crystal; symmetry; case; method; remark; result; measured
TaRu3Si2; P4/mmm; -; PET-OMat-S (machine-learned potential); -; formation enthalpy -0.5 eV atom⁻¹; -
PbTiO3; C2/m; -; DFT (r2SCAN); -; average volume per atom 14 Å³ per atom; PbTiO3 (P4mm): volume 12.67 Å³/atom (158 K, diffraction)
La2AlPtGe2; Pc; -; hybrid DFT (HSE06); -; "density of states within about 0.4 eV of the Fermi energy 0.456 states/eV per atom; LaAlGe–LaPtGe mixing energy (I41md endmembers as reference) 16.95 meV per atom"; -
Rb2NaLuF6; I4/m; -; DFT (PBEsol); -; "elastic stiffness constant C33 69.25 GPa; elastic stiffness constant C44 13.24 GPa; Poisson's ratio (Voigt–Reuss–Hill average) 0.302; isotropic aggregate V_P 3.584 km s⁻¹; v_t (polycrystal) 1.909 km s⁻¹; Debye temperature (elastic) 247.5 K"; -
LaRhCo2; R-3m; -; SevenNet-0 (machine-learned potential); -; B_0 104 GPa; -
TlIn3H4S4; P1; -; r2SCAN+D3(BJ); -; "unit-cell edge length a 3.897 Å; lattice constant b 6.751 Å; calculated density 4.170 g/cm^3; mean nearest-neighbor separation 1.925 Å"; -
CdZn3S3Te; P3m1; at a pressure of 0.5 GPa; hybrid DFT (HSE06); -; wavenumber of the lowest-lying optical phonon at the Brillouin zone centre (negative if imaginary) 40.05 1/cm; -
Ba2PtSe; R-3m; -; DFT (PBEsol); doubtful; electron effective mass 0.30 m0; -
SrMo2Si2C; P4/mmm; -; DFT (r2SCAN); -; formation enthalpy -0.3 eV atom⁻¹; -
Sn2Ge5Si; P3m1; -3% uniaxial strain along [0001]; DFT (PBEsol); -; average volume per atom 25 Å³ per atom; -
TaTiSi; Fmmm; in the unit cell of HfTiSi; PBEsol+SOC; -; density of states within about 0.2 eV of the Fermi energy 0.760 states/eV per atom; -
NbAl; Cmcm; -; DFT (r2SCAN); -; intrinsic resistivity at 300 K 21 μΩ-cm; -